Simulation summary

Calculations on Nb substituting for W in WMoSe4 (P-3m1) (1 in 6) with PBE+D3(BJ) yield a unit-cell parameter a of 3.292 Å, a c of 25.33 Å, a ⟨d⟩ from the doped site to its 6 NNs of 2.562 Å and a per-atom volume change ΔV/V0 of 0.261 %.

With HSEsol, we obtain for the diamond cubic silicon (111) surface (Fd3̄m) (9.4 Å slab, dangling bonds saturated with H) an ionization potential (IP) of 5.23 eV.

With DFT (PBEsol), we obtain for the (100) surface of GeSi5 (Imm2) (5.8 Å film, hydrogen-capped) a calculated E_gap of 1.36 eV.

With DFT (PBEsol), we obtain for a neutral Mg monovacancy (site 4 of 7) in Mg₁₄MoGa (Amm2) (relative to the pure elements, supercell of 32 atoms) an E_f of 0.80 eV.

Calculations on Ba4ZnCd3O4Se4 (Pm) with HSE03 yield a calculated E_gap of 1.29 eV.

Calculations on the InGaAlP₃ (112̄0) surface (P3m1) (4.0 Å thick film) with HSE03 yield a calculated direct band gap of 2.702 eV.

Calculations on InAl₄P₃As₂ (Cm) with DFT (PBE) (remark: without LO-TO splitting) yield a maximum zone-center phonon frequency (no LO-TO splitting) of 418 cm^-1.

As measured, Ga (Cmce) has a work function of 4.19 eV. With optB86b-vdW, we obtain for the (010) surface of Ga (Cmce) (15.5 Å film) a work function of 4.70 eV.

Experimentally, HgTe (F-43m) has a volume of 33.70 Å³/atom (diffraction). Calculations on cubic mercury telluride (F4̄3m) with PBEsol+D3 yield a volume per atom of 33.4 A^3/atom.

Measurements on Au (Fm-3m) find a longitudinal speed of sound of 3240 m/s (293 K, hard drawn), a transverse speed of sound of 1.2 km/s (polycrystal, 295 K) and a Debye temperature of 170 K (fcc, 298 K). Calculations on fcc gold with PET-MAD-S 1.6 (machine-learned potential) yield an isotropic aggregate VP of 2.834 km s⁻¹, a vt (polycrystal) of 1.097 km s⁻¹ and a θD from elastic constants of 141.7 K.

With r2SCAN meta-GGA, we obtain for the PbSn₄Se₅ (110) surface (I4/mmm) (12.0 Å thick film) an E_surf of 0.07 J/m^2.

With DFT (PBE), we obtain for the (100) surface of IrPtO4 (P-421m) (6.9 Å film) a N(E) within ~0.2 eV of EF of 0.838 states/eV per atom.

Calculations on the (11-20) surface of GaAl3N4 (P3m1) (6.3 Å film) with DFT (PBEsol) yield an ionization potential (IP) of 5.88 eV.

Calculations on a thin (100)-oriented layer of WGeSi (thickness ~8 Å, Sn replacing the outermost Ge atoms) with DFT (PBE) yield a N(E) within ~0.2 eV of EF of 0.530 states/eV per atom.

Measurements on MoTe2 (P63/mmc) find a volume of 24.96 Å³/atom (diffraction). With r²SCAN+rVV10, we obtain for 3R-molybdenum ditelluride a volume per atom of 25.8 A^3/atom.

Calculations on a Sr substitutional on Y in yttrium niobate (P2₁) (sublattice concentration 1/4) with DFT (PBEsol) yield a net spin magnetization integrated over the cell of 0.998 Bohr magnetons and a largest atomic spin magnetic moment of 0.237 Bohr magnetons.

Calculations on a neutral Si monovacancy (site 2 of 2) in Ge₂Si (P3m1) (biaxially strained by +4.5% in the (0001) plane ({111} in cubic notation), cell of 24 atoms, germanium-rich conditions) with DFT (PBE) (remark: doubtful: it includes the strain energy of another functional's geometry) yield an E_f of 2.14 eV.

Calculations on the PtPdSi₂ (010) surface (P2₁/m) (5.4 Å thick film) with DFT (PBE) yield a N(E) within ~0.2 eV of EF of 0.427 states/eV per atom.

Calculations on a neutral In vacancy (site 3 of 3) in InAlN2 (P3m1) (36-atom cell) with PW91 (remark: doubtful: the moment doesn't fit the electron count, so bands are partly filled on this k-mesh) yield a net spin magnetization integrated over the cell of 2.859 Bohr magnetons and a largest atomic spin magnetic moment of 0.264 Bohr magnetons.

With DFT (PBE), we obtain for the (0001) surface of 4H-Ge (P63/mmc) (13.3 Å film, hydrogen-capped) an ionization potential (IP) of 4.37 eV.

Calculations on Ga₈P₆AsSb (Cm) with DFT (PBE) yield a formation enthalpy of -0.35 eV/atom.

With PET-MAD-S 1.6 (machine-learned potential), we obtain for Zn₂As₃I (C2/c) a formation enthalpy of -0.32 eV/atom.

With rVV10, we obtain for a two-dimensional crystal of copper(I) sulfate (Fddd) (2L) an ionization potential (IP) of 5.45 eV.

With r2SCAN meta-GGA, we obtain for Cd₂Hg₃ZnSe₃Te₃ (Cm) a formation enthalpy of -0.42 eV/atom.